{"formula": "MgSbTe2Cl", "sg": "C2/m", "xc": "DFT (r2SCAN)", "volume [Å³/atom]": 31}
{"formula": "GaHg2AgTe4", "sg": "I-42m", "xc": "hybrid DFT (HSE06)", "volume [Å³/atom]": 33}
{"formula": "SnCdSi2O7", "sg": "C2", "xc": "MACE-MPA-0 (machine-learned potential)", "volume [Å³/atom]": 12}
{"formula": "TiCuAg2Se4", "sg": "I-4", "xc": "DFT (PBEsol)", "volume [Å³/atom]": 24}
{"formula": "Cu2SrO2", "sg": "I41/amd", "xc": "DFT (r2SCAN)", "volume [Å³/atom]": 15}
{"formula": "O", "sg": "I4/mmm", "case": "at 4 GPa, starting from the Fmmm structure", "xc": "DFT-LDA", "remark": "doubtful: the cell's symmetry or starting geometry may have kept it from a lower structure", "volume [Å³/atom]": 9}
{"formula": "L10 IrV", "xc": "DFT (r2SCAN)", "volume [Å³/atom]": 14, "measured": "volume 14.00 Å³/atom (diffraction)"}
{"formula": "Sn3CdO4", "sg": "I4mm", "xc": "rVV10", "volume [Å³/atom]": 18}
{"formula": "Hf6GeAs2", "sg": "P3", "xc": "DFT (PBEsol)", "volume [Å³/atom]": 19}
{"formula": "Pt7ScCa2P3", "sg": "I-4m2", "xc": "DFT (PBEsol)", "volume [Å³/atom]": 17}
{"formula": "GaAl3BP5", "sg": "Cm", "case": "+1% uniaxial strain parallel to [001]", "xc": "PET-OMat-S+D3(BJ) (machine-learned potential)", "volume [Å³/atom]": 18}
{"formula": "Ti5Se4", "sg": "I4/m", "xc": "SevenNet-0 (machine-learned potential)", "volume [Å³/atom]": 19}